Computed values

r2SCAN gives MgAg2SiS4 in No. 121 (under 4 GPa) a V/N of 20.5 Å³/atom.

PBEsol gives VNbMoP3 in R3 a V/N of 14.3 Å³/atom.

rVV10 predicts that ordered TiS1.25Te0.75 in No. 156 (uniaxial strain ε = -1.2% along [11-20]) has a V/N of 22.8 Å³/atom.

PBEsol gives ordered In0.2Al0.8P0.2As0.8 in No. 160 (under biaxial strain of +3% in the (0001) plane) a V/N of 24.4 Å³/atom.

SevenNet-l3i5 (machine-learned potential) predicts that InGa2N3 in No. 156 (under biaxial strain of +2.4% in the (0001) plane) has a V/N of 13.6 Å³/atom.

PBEsol gives PtZn3 in No. 187 a V/N of 14.3 Å³/atom.

r2SCAN+SOC predicts that ordered InAs0.75Sb0.25 in No. 160 has a V/N of 30.1 Å³/atom.

r2SCAN+D3(BJ)-ATM+SOC predicts that ScAg3As2O8 in No. 12 (uniaxial strain ε = +2% along [010]) has a V/N of 13.3 Å³/atom.

PET-OMat-S (machine-learned potential) predicts that MnPd2Pb in No. 225 (under biaxial strain of +2.4% in the (001) plane) has a V/N of 17.7 Å³/atom.

HSE06 gives In2Ga2N3Sb in No. 160 (under 8 GPa) a V/N of 16.1 Å³/atom.

r2SCAN+D3(BJ)-ATM gives SrNb2O6 in No. 12 a V/N of 14.6 Å³/atom. Experiment gives SrNb2O6 (P21/c) a volume of 13.18 Å³/atom (diffraction).

SOGGA gives WRuRhPt in No. 47 a V/N of 14.1 Å³/atom.

r2SCAN gives CaLa2Ga3 in No. 123 (uniaxial strain ε = +1.2% along [001]) a V/N of 26.1 Å³/atom.

PBEsol predicts that InAl4Sb4As in Cm has a V/N of 28.7 Å³/atom.

optPBE-vdW predicts that YAu5 in F-43m has a V/N of 20.2 Å³/atom.

PBEsol gives cubic CdSe in No. 216 (under biaxial strain of +1.5% in the (111) plane) a V/N of 28.6 Å³/atom. As measured, unstrained CdSe (P63mc) has a volume of 28.05 Å³/atom (diffraction).

MACE-MPA-0 (machine-learned potential) gives AlW2Ti in Imm2 a V/N of 15.7 Å³/atom.

PET-OMat-S (machine-learned potential) gives CuVO3 in No. 63 a V/N of 14.4 Å³/atom.

WC gives Ti4AuIn3 in No. 123 a V/N of 18.1 Å³/atom.

MACE-MPA-0 (machine-learned potential) predicts that TiNbPd2 in No. 123 has a V/N of 16.0 Å³/atom.

r2SCAN predicts that Zr3MoAu2 in No. 123 has a V/N of 19.5 Å³/atom.

r2SCAN gives HfZr4 in Immm (-1% biaxial strain in the (010) plane) a V/N of 22.6 Å³/atom.

PET-OMat-S (machine-learned potential) predicts that Ta2W4Mo in No. 166 has a V/N of 16.6 Å³/atom.

r2SCAN predicts that MgSnO3 in No. 155 has a V/N of 11.2 Å³/atom.